Within PET-MAD-S 1.6+D3(BJ) (machine-learned potential), rock-salt SrS ((111) in-plane biaxial strain of +3%) is found to have a volume of 28.1 Å³ per atom. When unstrained SrS (Fm-3m) is measured, the volume is 27.26 Å³/atom (diffraction).
BeZn2S3 (space group P3m1) ((10-10) in-plane biaxial strain of +3%) was studied in PET-OMat-S+D3(BJ) (machine-learned potential), where its volume equals 18.2 Å³ per atom.
Within DFT (LDA), PtCu3 (space group Pm-3m) (+2.4% uniaxial strain along [001]) is found to have a volume of 12.0 Å³ per atom.
Within DFT-r2SCAN, AgNCO (space group R3m) is found to have a volume of 14.8 Å³ per atom.
6H-SiC (space group P63mc) (+1.6% biaxial strain in the (11-20) plane) was studied in PET-OMAD-S+D3(BJ) (machine-learned potential), where its volume equals 10.4 Å³ per atom. When unstrained SiC (6-layer polytype, P63mc) is measured, the volume is 10.36 Å³/atom (diffraction).
Within DFT-PBE, AgRhO2 (space group R-3m) is found to have a volume of 12.7 Å³ per atom.
Within DFT (LDA), WC-type NbN (space group P-6m2) (+1% uniaxial strain along [11-20]) is found to have a volume of 10.6 Å³ per atom. In experiments on unstrained NbN (P-6m2), the volume is 10.44 Å³/atom (diffraction).
Within PET-OMAD-S (machine-learned potential), Be2SeS (space group P-4m2) (superlattice with 2/2 periodicity) is found to have a volume of 15.5 Å³ per atom.
wurtzite AlN (space group P6_3mc) (at a pressure of 4.5 GPa) was studied in DFT-PBE, where its volume equals 10.5 Å³ per atom. As measured, AlN (P63mc) at ambient pressure has a volume of 10.43 Å³/atom (diffraction).
Within DFT-PBEsol, TiAg (space group P4/nmm) is found to have a volume of 16.4 Å³ per atom. When TiAg (P4/mmm) is measured, the volume is 17.17 Å³/atom (diffraction).
AlB2-type HfB2 (space group P6/mmm) (at a pressure of 5 GPa) was studied in DFT-PBEsol, where its volume equals 9.6 Å³ per atom. In experiments on HfB2 (P6/mmm) at ambient pressure, the volume is 9.90 Å³/atom (diffraction).
Within DFT-PBEsol, ScInN2 (space group P3m1) is found to have a volume of 14.7 Å³ per atom.
AlB2N3 (space group Cmc2_1) was studied in r2SCAN+D3(BJ), where its volume equals 7.1 Å³ per atom.
HfTiCN (space group P3m1) was studied in DFT-PBEsol, where its volume equals 11.2 Å³ per atom.
omega-phase Zr was studied in DFT-PBE, where its volume equals 23.5 Å³ per atom. When Zr (Im-3m) is measured, the volume is 23.72 Å³/atom (diffraction).
rock-salt SrSe (-2.4% strain applied along the [110] axis) was studied in MACE-MPA-0 (machine-learned potential), where its volume equals 30.9 Å³ per atom. As measured, unstrained SrSe (Fm-3m) has a volume of 30.23 Å³/atom (diffraction).
B2 ScCu (space group Pm-3m) was studied in DFT-r2SCAN, where its volume equals 17.0 Å³ per atom. Experimentally, it has a volume of 17.26 Å³/atom (diffraction).
Within DFT-PBEsol, Li3Sb (space group Fm-3m) (at a pressure of 1.5 GPa) is found to have a volume of 16.4 Å³ per atom. In experiments on Li3Sb (Fm-3m) at ambient pressure, the volume is 17.64 Å³/atom (diffraction).
Within DFT-r2SCAN, W3Cu (space group Pm-3m) is found to have a volume of 14.8 Å³ per atom.
Within DFT-PBE, rock-salt HfC (space group Fm-3m) (at a pressure of 8 GPa) is found to have a volume of 12.1 Å³ per atom.
Within DFT-r2SCAN, D022-TiGa3 is found to have a volume of 15.4 Å³ per atom. In the lab, it shows a volume of 15.75 Å³/atom (diffraction).
Within DFT-PBEsol, GaB3P4 (space group P-43m) is found to have a volume of 13.5 Å³ per atom.
rock-salt ZrN was studied in DFT (LDA), where its volume equals 11.6 Å³ per atom. As measured, ZrN (Fm-3m) has a volume of 11.99 Å³/atom (diffraction).
Within DFT-PBEsol, Li3In2 (space group R-3m) is found to have a volume of 18.4 Å³ per atom. When it is measured, the volume is 19.18 Å³/atom (diffraction).